First-principles data

## L12 TiPt3
DFT-PBE results
heat of formation: -0.84 eV/atom

## Na2WO4 in Fd-3m
DFT-PBE results
average electron effective mass: 0.54 m₀

## CaAl2HfO6 in R32, No. 155, at 6 GPa
MACE-MPA-0 (machine-learned potential) results
mean atomic volume: 9.8 Å^3/atom

## SnSe, two-dimensional (2D) nanosheet, +1.2% biaxial strain in its plane
DFT-r2SCAN results
E_strained − E_unstrained: 1.710 meV atom⁻¹
mean in-plane 2D stress (positive = tensile): 0.486 N/m

## LaAlSc2O6 in P4/mmm, No. 123
DFT-PBEsol results
mean atomic volume: 12.9 Å^3/atom

## CsNbF6 in R-3
PET-OMAD-S (machine-learned potential) results
remark: without LO-TO splitting
highest Γ-point phonon frequency: 652 cm⁻¹

## Co2FeSi in Fm-3m
PW91 results
average electron speed at the Fermi level: 2.711 10⁵ m/s
largest atomic spin magnetic moment: 2.764 μ_B
experiment: ordered moment = 2.6 μB (L2_1 full Heusler, for Fe, 300 K, XMCD at L2)

## LiH in Fm-3m, No. 225, +1% biaxial strain in the (001) plane
AM05 results
E_strained − E_unstrained: 0.469 meV atom⁻¹
avg. in-plane stress (+ = tension): 0.907 GPa

## HfPtS4 in P2/m, No. 10, +1.6% uniaxial strain along [001], other dimensions held
GW (G0W0@PBE) results
remark: doubtful: the step to a band edge, which was taken from another method's bands, may not hold here
computed band gap: 1.34 eV

## Ta2Mo2O11 in R-3m, No. 166
r2SCAN+D3(BJ)-ATM results
average electron effective mass: 0.74 m₀

## SrTiSn2Si2 in Amm2, No. 38
DFT-PBE results
mean atomic volume: 23.3 Å^3/atom

## Na3PaF8 in I4/mmm, No. 139
DFT-r2SCAN results
remark: doubtful
directionally averaged hole effective mass (harmonic mean): 2.920 m₀

## W7Nb in P-4m2, No. 115
DFT-PBEsol results
N(E) within ~0.2 eV of E_F: 0.443 states/eV per atom

## MoP in P-6m2, No. 187, +0.8% uniaxial strain along [11-20]
DFT-r2SCAN results
computed band gap: 0.00 eV
experiment: unstrained MoP (P-6m2): band gap = 0 eV (a metal, no gap)

## AlBN2 in P3m1, at 20 GPa
DFT-r2SCAN results
directionally averaged hole effective mass (harmonic mean): 0.960 m₀

## Mg4ZrGeO8 in C2/m
rigid-ion Morse (force field) results
mean atomic volume: 11.3 Å^3/atom

## Ba2VCrO6 in P4/mmm, No. 123
CHGNet 0.3.0 (machine-learned potential) results
elastic stiffness c44: 77.25 GPa
Poisson's ratio (Voigt–Reuss–Hill average): 0.287
polycrystalline longitudinal sound velocity: 5.965 km/s
aggregate shear-wave velocity V_S: 3.258 km/s
Debye temperature Θ_D from the average sound velocity: 461.2 K

## TaS2, sheet
DFT-PBE results
lowest Γ-point phonon frequency excluding acoustic modes (imaginary reported as negative): 218.1 cm⁻¹

## Cd3STe2 in Cm, No. 8, -1.2% biaxial strain in the (001) plane
Stillinger-Weber (force field) results
mean atomic volume: 30.2 Å^3/atom

## GaB3As4 in R3m
DFT (LDA) results
mean atomic volume: 15.3 Å^3/atom

## Ti2V2CN in C2/m, No. 12, +0.5% biaxial strain in the (001) plane
DFT-PBEsol results
mean atomic volume: 11.5 Å^3/atom

## LaBiAl2O6 in P4/mmm, No. 123
RPBE results
mean atomic volume: 11.2 Å^3/atom

## HgZn2O3 in P3m1
DFT-r2SCAN results
mass per unit volume: 7.785 g/cm3
average nearest-neighbour interatomic distance: 1.994 Å
unit-cell parameter a: 3.293 Å
c-axis lattice parameter: 8.619 Å
average distance from the Hg site to its 4 nearest neighbors: 2.253 Å

## MgW in Cmmm, No. 65, -3% biaxial strain in the (010) plane, other dimensions held
DFT-PBEsol results
remark: without LO-TO splitting
highest Γ-point phonon frequency: 340 cm⁻¹